tetragonal lead copper oxide PbCu2O2 (I41/amd, tetragonal) by HSE06 => calculated electronic band gap 1.7 eV [expt.: PbCu2O2 (C2/c): band gap = 1.7 eV (powder, optical measurement)]
monoclinic Ag2VPO6 (C2/m, monoclinic), Hf substituting for vanadium (Hf_V), 1 of 4 replaced by PBEsol => total magnetic moment per cell 0.999 Bohr magnetons, maximum site-projected spin moment 0.305 Bohr magnetons
orthorhombic zinc metavanadate (Amm2, orthorhombic) by r2SCAN => lowest q = 0 optical phonon frequency ν_opt (minus sign if imaginary) 46.93 cm^-1
monoclinic WMo3S3Te5 (Pm, monoclinic), neutral S vacancy defect (Vac_S) (site 2 of 3), 24-site supercell by HSE06 => calculated widest band gap in the vicinity of the Fermi level 0.575 eV, calculated E_gap (HOMO-LUMO) 0.575 eV
orthorhombic Ti-In compound Ti5In (Cmmm, orthorhombic), (010) facet, film thickness 12.5 Å by PBEsol => near-Fermi-level density of states (DOS, window half-width ≈ 0.2 eV) 1.645 states/eV per atom
γ′-trinickel aluminide, neutral Ni vacancy defect (Vac_Ni), Ni-rich environment, 32 atoms per supercell by PET-OMat-S (machine-learned potential) => ΔEf 1.7 eV
tetragonal aluminum gallium telluride AlGaTe5 (I-4, tetragonal) by LDA => hole effective mass (harmonic mean over directions) 0.316 m_e, arithmetic mean of the Voigt and Reuss shear moduli 22.11 GPa, E_Hill 52.11 GPa, highest Γ-point phonon frequency of the simulation cell 321.4 cm^-1, energy relative to the composition-weighted average of Ga2Te5 and Al2Te5 in their I4/m forms 0.920 meV atom⁻¹, Poisson's ratio from the Hill-averaged bulk and shear moduli 0.178
tetragonal Ga5P4Sb (I-4, tetragonal), neutral Ga vacancy defect (Vac_Ga) (next to 3 P and 1 Sb), 30-site supercell by HSE06 => calculated widest band gap in the vicinity of the Fermi level 1.254 eV, calculated E_gap (HOMO-LUMO) 0.000 eV